MnF6 in P-1, #2 / r²SCAN+U / volume: 12.2 A^3/atom
Ba2TeF2 in I4/mmm, #139 / DFT-HSE06 / calculated minimum vertical gap between the valence and conduction bands: 3.20 eV / calculated band gap with SOC: 2.91 eV
CoPd7 in I4/mmm, (112) surface / DFT-r2SCAN / E_surf: 1.72 J/m2
AuBe in P213, #198 / DFT-r2SCAN / calculated E_g: 0.00 eV; vs experimental value: band gap = 0 eV (a metal, no gap)
Zr2ZnC in P63/mmc, #194 / DFT-r2SCAN / density: 6.32 g/cm^3 / energy above the convex hull of competing phases: 118 meV atom⁻¹ / energy of cohesion: 5.70 eV atom⁻¹ / N(E_F): 0.70 per eV per atom
ThP2 in Pnma / DFT-r2SCAN / bulk elastic modulus: 103 GPa
Ba(PF6)2 in P-4m2 / r²SCAN+rVV10 / net spin moment: 0.00 Bohr magnetons per atom
AgGa2AsSe2 in I-4m2, #119 / AFQMC on cohesion (against r²SCAN+rVV10) / cohesive energy correction ΔE_coh from AFQMC: -0.11 eV atom⁻¹
Sr2NiCu in P63/mmc, #194 / rev-vdW-DF2 / volume: 29.8 A^3/atom
Ba6Y2Ga4O15 in P2/c, #13 / G0W0@r²SCAN (with r²SCAN's spin-orbit coupling added) / minimum vertical band gap from one-shot GW with spin-orbit coupling: 5.99 eV / calculated offset of the smallest direct gap above the band gap in G0W0 with SOC: 0.00 eV
NiMnSc2O6 in R3, #146 / r²SCAN+U / shear modulus: 85 GPa / Young's modulus E: 221 GPa
Fe3Co(101) surface in P4/mmm, #123 / DFT-r2SCAN / E_surf: 2.79 J/m2
La4Os6O19 in I23, #197 / DFT-PBEsol / density: 9.05 g/cm^3 / energy above the convex hull of competing phases: -17 meV atom⁻¹ / N(E_F): 0.51 per eV per atom
fergusonite YNbO4 / DFT-r2SCAN / shear modulus: 63 GPa / Young's modulus E: 166 GPa
Bi3InS6 in R3m, #160 / rev-vdW-DF2 / net spin moment: 0.00 Bohr magnetons per atom
BaSrSiO4 in P21/m, #11 / the RPA on formation and cohesion (on r²SCAN's orbitals) / RPA cohesive energy: 5.78 eV atom⁻¹ / compound formation energy from RPA total energies: -3.27 eV atom⁻¹
ZrCoGe2 in P4/nmm, #129 / DFT-r2SCAN / largest local moment: 0.94 Bohr magnetons / magnetization: 0.00 T / absolute value of the spin polarization at E_F: 0.00 % / lowest energy among non-FM spin configurations, referenced to FM: -13 meV per magnetic atom
Mn4Co5Ga in R-3m, double counting: fixed, bands: pbesol, kelvin: 600 / PBEsol+DMFT at 600 K with a fixed double counting / relative DMFT spectral weight of the magnetic ions at the poorer gap edge (taken as 0 for no gap or a gap set by a wide band): 0.00 % / average long-lived magnetic moment of the Mn atoms from DMFT: 3.33 Bohr magnetons
tetragonal beta-Bi2O3 / DFT-r2SCAN / net spin moment: 0.00 Bohr magnetons per atom
Ti3Sn in Cmcm / DFT-r2SCAN / bulk elastic modulus: 110 GPa
RaCoF6 in R-3m, #166 / r²SCAN+U / ΔE_f: -2.77 eV atom⁻¹
ZnNi2O3(O2) in C2/m, #12 / DFT-r2SCAN / shear modulus: 31 GPa / Young's modulus E: 84 GPa
YMnFeO5 in Pbam, #55 / r²SCAN+U / density: 5.25 g/cm^3 / energy above the convex hull of competing phases: -16 meV atom⁻¹
Sc3Si5 in P-62m / r²SCAN+rVV10 / density: 3.44 g/cm^3 / energy of cohesion: 5.24 eV atom⁻¹ / N(E_F): 0.401 per eV per atom